Simulation summary

formula; space group; system; theory; remark; result; experiment
BeHg4S4Te; R3m; -; r²SCAN; -; computed bandgap energy 0.0 eV; -
K3AgBr3I; Cm; -; PET-OMat-S (machine-learned potential); -; frequency of the lowest Γ-point optical mode (negative values denote imaginary frequencies) 34.67 cm^-1; -
wurtzite GaN; P63mc; +1.2% uniaxial strain along [1-100]; r²SCAN; -; "E_strained − E_unstrained 1.447 meV/atom; uniaxial tensile stress (negative in compression) 3.539 GPa"; -
indium aluminum nitride (In2AlN3); I-4m2; under biaxial strain of +0.75% in the (001) plane; GW (G₀W₀@r²SCAN); -; computed minimum direct energy gap 1.414 eV; -
Ag-Pt-Zn-Ga compound AgPt2Zn2Ga2; R-3m; -; GGA-PBEsol; -; K0 140 GPa; -
ordered ZnS0.5Se0.5; C2; -; AM05; -; mean atomic volume 21 Å3/atom; -
scandium gallium aluminum nitride (ScGaAl2N4); Cmmm; -; PET-OMAD-S (machine-learned potential); -; ΔEf -1.2 eV per atom; -
Sr2P2O7 (strontium diphosphate); C2/m; -; r²SCAN+D4; -; computed bandgap energy 5.6 eV; -
In2Te5 (diindium pentatelluride); C2/m; under uniaxial strain of +1.5% in the [010] direction; HSE06+D3(BJ); -; mean atomic volume 32 Å3/atom; unstrained In2Te5 (C2/c): volume 35.19 Å³/atom (diffraction)
Ti-Au-Al compound Ti3AuAl2; P4/mmm; constrained to the Ti3CuAl2 lattice; GGA-PBEsol; -; "average nearest-neighbor distance ⟨dNN⟩ 2.745 Å; avg. NN distance at the Au site (12 neighbors) 2.798 Å"; -
CsIO3; R3m; on the lattice of RbIO3; DFT-LDA; -; computed bandgap energy 2.8 eV; unstrained CsIO3 (R3m): band gap 4.2 eV (powder)
W-Fe compound W3Fe5; P4/mmm; at 1.5 gigapascals; GGA-PBEsol; -; mean atomic volume 13 Å3/atom; -
NiAs-type scandium monotelluride; P63/mmc; under uniaxial strain of -1% in the [1-100] direction; r²SCAN; -; "mean density of states in a window of roughly ±0.2 eV centred on EF 0.766 states/eV per atom; average Fermi velocity 3.061 10⁵ m/s; E_strained − E_unstrained 0.429 meV/atom; uniaxial tensile stress (negative in compression) -0.691 GPa"; -
AgNiP; P-6m2; -; SevenNet-0 (machine-learned potential); doubtful: it relaxed to a cell whose proportions differ from the given one's by over 8%; frequency of the lowest Γ-point optical mode (negative values denote imaginary frequencies) 51.98 cm^-1; -
tantalum gallium boride (Ta2GaB); Cm; -; r²SCAN; -; mean atomic volume 15 Å3/atom; -
Hf2CrIn; P4/mmm; -; HSE; -; ΔEf 0.1 eV per atom; -